Simulation summary

| crystal | space group | case | theory | remark | calculated band gap [eV] | expt. |
|---|---|---|---|---|---|---|
| Al3BN2P2 | P3m1, #156 | - | DFT (r2SCAN) | - | 0.0 | - |
| Pt4Pd3(100) slab | Immm, #71 | 6.9 Å thin film | DFT (PBEsol) | - | 0.0 | - |
| Ti2Al(10-10) slab | P63/mmc, #194 | 11.7 Å thin film | hybrid DFT (HSE06) | - | 0.0 | - |
| Sr4In2Ga | R-3m | (10-11) surface, 9.5 Å film | BEEF-vdW | - | 0.0 | - |
| BaIr2Sn2 | P4/nmm, #129 | - | DFT (r2SCAN) | - | 0.0 | - |
| Fe4NiAl5 | P4/mmm | (110) surface, 4.0 Å film | hybrid DFT (HSE06) | - | 0.0 | - |
| chalcopyrite silver gallium selenide | I-42d, #122 | - | GW (G₀W₀@PBEsol) | - | 1.0 | band gap = 1.8 eV (powder, optical band gap) |
| BaZnSi(11-20) slab | P63/mmc, #194 | 6.4 Å thin film | hybrid DFT (HSE06) | doubtful | 0.2 | - |
| Ti4VN4 | I4/m | - | hybrid DFT (HSE06) | - | 0.0 | - |
| IrRh2In3(010) slab | Cmmm, #65 | 13.1 Å thin film | r2SCAN+SOC | - | 0.0 | - |
| Ti2MoNi | P4/mmm, #123 | - | hybrid DFT (HSE06) | - | 0.0 | - |
| Ba2SiTeS3 | Cc, #9 | - | SCAN | - | 3.0 | - |
| Ir2ZnGa(110) slab | P4/mmm, #123 | 8.5 Å thin film | DFT (PBEsol) | - | 0.0 | - |
| Ti2NbIn(110) slab | P4/mmm, #123 | 9.4 Å thin film | WC | - | 0.0 | - |
| ordered In0.5Ga0.5S0.5Se0.5(100) slab | Pmn21, #31 | 7.8 Å thin film | HISS | - | 1.8 | - |
| TiW5AlCu | Pmm2, #25 | - | PBEsol+DMFT | - | 0.0 | - |
| HfSnSe4 | P21/m, #11 | two-dimensional structure, 2-layer stack | HSEsol | - | 1.3 | - |
| Mg5Se2S2Te | Cm | - | hybrid DFT (HSE06) | - | 2.6 | - |
| Ti3CoS6(11-20) slab | R-3, #148 | 8.6 Å thin film | DFT (PBEsol) | - | 0.0 | bulk Co0.3333TiS2 (alloy): band gap = 0 eV (a metal, no gap) |
| La2Pd4AgGa3 | P-4m2, #115 | - | DFT (r2SCAN) | - | 0.0 | - |
| ordered Ga0.2Al0.8P0.8As0.2 | Cm, #8 | - | PBEsol+D3 | - | 1.4 | - |
| ordered In0.8Al0.2P0.6Sb0.4 | Imm2, #44 | - | hybrid DFT (HSE06) | - | 0.8 | - |
| MgCdZnTe3 | - | (010)-cut slab, thickness t ≈ 9 Å (ordered-cell indices), S substitution at the outermost Te sites | vdW-DF-C09 | - | 1.5 | - |
| ordered Al1.5InGa0.5NAs2 | Cm, #8 | - | hybrid DFT (HSE06) | - | 0.0 | - |